First-principles data

Calculations on intermetallic TiTaCu6 in Pmm2 with AM05 yield a volume of 12.5 Å^3/atom.
In the lab, unstrained CrLaO3 (R-3c) shows a volume of 11.79 Å³/atom (diffraction). With MACE-MPA-0 (machine-learned potential), we obtain for rhombohedral perovskite CrLaO3 (under uniaxial strain of +1.5% in the [0001] direction) a volume of 12.4 Å^3/atom.
With LDA, we obtain for GeSi2 in Imm2 (under 1 GPa pressure) a volume of 20.0 Å^3/atom.
When HfN (Fm-3m) is measured, the volume is 11.53 Å³/atom (diffraction). Calculations on rock-salt HfN in Fm-3m with MS2 yield a volume of 11.4 Å^3/atom.
Experiment gives Sn (Fd-3m) a volume of 34.19 Å³/atom (diffraction). With PET-OMat-S (machine-learned potential), we obtain for α-Sn a volume of 36.8 Å^3/atom.
Calculations on titanium platinum silicide (TiPtSi) in F-43m with PET-MAD-S 1.6 (machine-learned potential) yield a volume of 16.8 Å^3/atom.
Measurements on unstrained FePO4 (P3121) find a volume of 13.62 Å³/atom (173 K, diffraction). Calculations on FePO4 in Cmcm (+1% biaxial strain in the (001) plane) with PET-OMat-S (machine-learned potential) yield a volume of 11.4 Å^3/atom.
Calculations on cubic perovskite CaCsF3 with SevenNet-0 (machine-learned potential) yield a volume of 19.2 Å^3/atom.
With Tersoff (force field), we obtain for GeSi in P3m1 ((0001) plane strained biaxially by +2%) a volume of 21.9 Å^3/atom.
Calculations on bismuth indium gallium oxide (BiIn2GaO6) in R3 with MACE-MPA-0+D3(BJ) (machine-learned potential) yield a volume of 12.7 Å^3/atom.
Calculations on Ti2SiGe in Pmmm with LDA yield a volume of 14.5 Å^3/atom.
With PBE, we obtain for Ge2PbSi in P1 a volume of 27.0 Å^3/atom.
Calculations on gallium aluminum nitride (GaAl2N3) in Immm (under uniaxial strain of -0.8% in the [100] direction) with LDA yield a volume of 8.4 Å^3/atom.
Calculations on hafnium niobium nitride (HfNb5N6) in P-6m2 with PBE yield a volume of 10.9 Å^3/atom.
Calculations on BaFe2PSb in I4mm with MACE-MPA-0 (machine-learned potential) yield a volume of 20.3 Å^3/atom.
With GFN1-xTB (tight binding), we obtain for cobalt nickel silicide (Co3Ni2Si10) in Immm a volume of 14.1 Å^3/atom.